Calculated properties

| Formula | Symmetry | Case | observed | Method | Result |
|---|---|---|---|---|---|
| C6H4ClNO2 | P-1 | at p = 4.5 GPa | - | HISS | calculated smallest direct gap 4.726 eV; hole mass (harmonic mean over directions) 4.466 m_e |
| Ti2N2S | Cmc21 | uniaxially strained by +1% along [001] | - | GW (G0W0@r²SCAN) | calculated smallest direct gap 2.773 eV |
| Pb2Cd6Se7S | Cm | - | - | hybrid DFT (HSE06) | calculated smallest direct gap 1.377 eV |
| cesium hexafluoroplatinate(IV) | P-3m1 | +2.25% [1-100]/[11-20] shear strain | - | rSCAN | calculated smallest direct gap 3.183 eV |
| ZrV2Te4 | Cm | - | - | hybrid DFT (HSE06) | calculated smallest direct gap 0.395 eV; largest spin moment on one atom 2.551 μB |
| NaLuTe2 | P63/mmc | - | - | hybrid DFT (HSE06) | calculated smallest direct gap 2.740 eV; shear modulus (Hill average) 13.95 GPa; Young's modulus (Hill average) 36.58 GPa; elastic constant C11 66.81 GPa; elastic constant C12 18.61 GPa; elastic constant C13 15.93 GPa |
| Cu4Al2InBS8 | C2 | - | - | hybrid DFT (HSE06) | calculated smallest direct gap 2.677 eV |
| RbK4CuAs2 | R-3m | - | - | r²SCAN0 | calculated smallest direct gap 2.450 eV |
| C18H4I4N4S4 | P-1 | at p = 2 GPa | - | TASK | calculated smallest direct gap 1.660 eV |
| Si4Ge3Sn | Pmm2 | +1.5% biaxial strain in the (010) plane | - | B3LYP | calculated smallest direct gap 1.724 eV |
| rhombohedral LaGaO3 | R-3c | at 4.5 GPa | LaGaO3 (orthorhombic perovskite, Pnma) at ambient pressure: band gap 4.4 eV | DFT (r2SCAN) | calculated smallest direct gap 4.806 eV |
| CBr2Te4 | Pna21 | - | - | hybrid DFT (HSE06) | calculated smallest direct gap 1.528 eV; hole mass (harmonic mean over directions) 1.238 m_e |
| ordered Cd0.5Mg0.5Se0.5Te0.5 | R3m | - | - | SG4 | calculated smallest direct gap 0.965 eV |
| CsCdCoH6 | P312 | - | - | hybrid DFT (HSE06) | calculated smallest direct gap 4.020 eV; hole mass (harmonic mean over directions) 0.745 m_e |
| CaMn2O5 | Pmmn | uniaxially strained by +1% along [001] | - | M06-SX | calculated smallest direct gap 2.305 eV; largest spin moment on one atom 2.986 μB |
| C16H11BrO | P21/c | - | - | DD-PBE0+SOC | calculated smallest direct gap 3.795 eV |
| ordered Ba0.25Sr0.75O2 | Fmmm | -3% uniaxial deformation along [001], cell otherwise fixed | - | evGW0@PBEsol | calculated smallest direct gap 5.230 eV |
| perovskite cadmium titanate | Pnma | uniaxially strained by -0.8% along [001] | unstrained CdTiO3 (Pnma): band gap 2.8 eV (powder, diffuse reflectance) | M08-SO | calculated smallest direct gap 7.075 eV; median energy of the optical transitions 10.99 eV |
| Cs2NaRhF6 | Fm-3m | - | - | WC | calculated smallest direct gap 1.855 eV |
| bismuth oxide | P31c | -2.4% isotropic strain within the (0001) plane | unstrained Bi2O3 (β, tetragonal, P-421c): band gap 2.58 eV | DSH | calculated smallest direct gap 2.560 eV |
| zirconium trisulfide | Cmcm | +1.5% uniaxial deformation along [001], cell otherwise fixed | unstrained ZrS3 (P21/m): hole mass 0.87 m_e (along b, nano-ARPES); unstrained ZrS3 (ZrSe3 type, P21/m): smallest direct gap 2.57 eV (single crystal, E perpendicular to b, optical absorption) | HSE06+D3 | calculated smallest direct gap 1.978 eV; hole mass (harmonic mean over directions) 0.985 m_e; energy relative to the unstrained cell 2.063 meV/atom; uniaxial stress, positive in tension 2.158 GPa |
| SrMgZnF6 | P312 | - | - | SCAN | calculated smallest direct gap 6.038 eV |
| Mg4Sn3GeAs8 | P1 | - | - | TPSSh | calculated smallest direct gap 1.341 eV |
| CsRbK4I6 | C2/m | - | - | hybrid DFT (HSE06) | calculated smallest direct gap 4.812 eV |
| ordered AgCd0.5Zn1.5GaS4 | P1 | uniaxially strained by -1.5% along [010] | - | hybrid DFT (HSE06) | calculated smallest direct gap 2.680 eV |
| Na2LaScTe4 | P2/m | in the Na2YScTe4 lattice | - | hybrid DFT (HSE06) | calculated smallest direct gap 1.464 eV |
| BaRhO6I | P312 | - | - | vdW-DF | calculated smallest direct gap 0.616 eV |
| BaHfAsPO8 | Cm | +2.4% biaxial strain in the (100) plane, other dimensions held | - | DFT (r2SCAN) | calculated smallest direct gap 5.080 eV |
| NaTaF6 | Fm-3m | +3% biaxial strain in the (111) plane, other dimensions held | - | DD-r²SCANH | calculated smallest direct gap 13.24 eV |
| antipolar orthorhombic zirconia | - | +3% [010]/[001] shear strain | unstrained ZrO2 (monoclinic, P21/c): smallest direct gap 5.3 eV (electron energy loss spectroscopy) | DFT (r2SCAN) | calculated smallest direct gap 4.382 eV |
| ordered PbS0.25Se0.5Te0.25 | P-4m2 | - | - | hybrid DFT (HSE06) | calculated smallest direct gap 0.944 eV |
| Ge6H16O4P2 | P-1 | - | - | DFT (LDA) | calculated smallest direct gap 2.934 eV |